Computed values

Formula; Symmetry; Case; Functional; Result
Ta3Hf2ScC6; C2/m, no. 12; pH: 7; a Pourbaix diagram (r2SCAN, with tabulated energies of ions and oxides); "Gibbs free energy relative to the stable Pourbaix phases at 1.23 V and pH 7 6.46 eV/atom; dissolved plus gaseous atom fraction on an O- and H-free basis (pH = 7, E = 1.23 V) 50 %; volume ratio of oxygen-containing solid products to the parent phase at pH 7 and 1.23 V 1.6"
CdHg5S6; C2, no. 5; wavelength: 193; HSE06 with independent particles; "absorption coefficient α at λ = 193 nm from the HSE06 band structure 113.60 per μm; ion-clamped IPA dielectric constant computed on HSE06 bands 5.80"
LaRuSi3; Cmmm; -; r2SCAN meta-GGA; "shear modulus of elasticity 50 GPa; Young's modulus 131 GPa"
Co2CrMgP2; P21/m, no. 11; -; r2SCAN meta-GGA; bulk modulus B0 154 GPa